DFT results

Crystal  Space group  System  Functional  Remark  Result  lab value
WReS<sub>4</sub>  -  nanosheet  PBEsol  -  formation energy from the elements -0.66 eV/atom  -
delta-WN  P-6m2  +2% biaxial strain in the (0001) plane  PBEsol  -  volume per atom 10.4 Å³/atom  unstrained WN (P-6m2): volume 10.23 Å³/atom (diffraction)
tetragonal Pt<sub>4</sub>AgLiIn<sub>2</sub>  P4/mmm, No. 123  -  PET-OMat-S (machine-learned potential)  -  volume per atom 16.5 Å³/atom  -
hexagonal MgCuO2  No. 187  -  PBEsol  doubtful: a missing or small moment may come from starting with too little spin, or none  DOS near E<sub>F</sub> (about ±0.2 eV) 0.452 states/eV per atom; mean Fermi speed 2.910 10⁵ m/s  -
WNbVSi6  P2  -  r²SCAN  -  computed bandgap energy 0.00 eV  -
trigonal Nb<sub>4</sub>CN<sub>3</sub>  P3m1, No. 156  -  r²SCAN  -  volume per atom 11.1 Å³/atom  -
WSiGe  P3212  -0.75% uniaxial strain along [0001]  r²SCAN  without LO-TO splitting  highest phonon wavenumber at q = 0 (without LO–TO splitting) 370 1/cm  -
tetragonal EuIr<sub>4</sub>In<sub>2</sub>Si<sub>4</sub>  I-42m, No. 121  -  PBE+U  -  volume per atom 18.5 Å³/atom  -